DFT results

K3VMo3O13·2H2O (space group C2/m, no. 12) by r2SCAN meta-GGA => separation between the self-trapped electron level and the bottom of the conduction band 1.96 eV, self-trapping energy of the electron polaron 0.94 eV, E_CBM − E_level for an electron self-trapped on vanadium 1.96 eV
Zr4P5Se3 (space group P4mm, no. 99) by r2SCAN+rVV10 => average volume per atom 17.9 A^3/atom
Ga17In19N36:Ca (20 nm thick) by HSE06 with charge correction, with the valence edge from PBE+U shifted to HSE06 => defect level above the VBM 0.5189 eV
Ca2AlF7 (space group C2/m) by PBEsol ΔSCF => Ce³⁺ Stokes shift 0.58 eV
fcc copper by DFT (PBE) => ΔH_f 0.00 eV/atom
MgBe2N2 (space group P-3m1, no. 164) by HSE06+D3 => average volume per atom 7.2 A^3/atom [lab value: volume = 7.70 Å³/atom (diffraction)]
Gd3Y2Pt2Sb (space group I-42m) by DFT (PBE) => ΔH_f -0.98 eV/atom
MgO: MgO with 3 N added, in charge state +1, structure db6b38 by our DFT code (PBEsol) => energy relative to the starting structure 2.15 eV
BaBe4Si3 (space group P4/mmm, no. 123) by r2SCAN meta-GGA => average volume per atom 16.7 A^3/atom
Sr3Cu2Au2 (space group Immm, no. 71), (010) facet by DFT (PBE) => surface energy σ 0.37 J/m2
CuBr with 10% CuI, doped with 10^16.5 cm⁻³ Li, grown at 240 °C with anion share 0.81 by VASP (PBEsol with hybrid band edges) => log10 of the free hole concentration p in cm⁻³ 16.14, acceptor binding energy 0.229 eV, log₁₀ of the charge carried by compensating defects in e per cm³ 18.97, supersaturation (μ − μ_sat) -0.552 eV
Pa3O4N2Br (space group R3m), no spin by DFT (PBE) => density 9.34 g/cm^3, energy of cohesion 7.32 eV/atom
H|Si2|CH3 at −3% strain with 12×10¹² holes per cm² by Quantum ESPRESSO (PBE, charged gate) => applied gate bias -0.835 V, capacitance equivalent thickness 1.71 nm
Ca3Cu2P2S (space group P63/mmc) by r2SCAN+rVV10 => ΔH_f -1.34 eV/atom
IrPtSi (space group Pnma, no. 62), (101) facet by r2SCAN meta-GGA => surface energy σ 2.21 J/m2
potassium nitrite (space group Imm2, no. 44), (110) facet by r2SCAN+rVV10 => surface energy σ 0.18 J/m2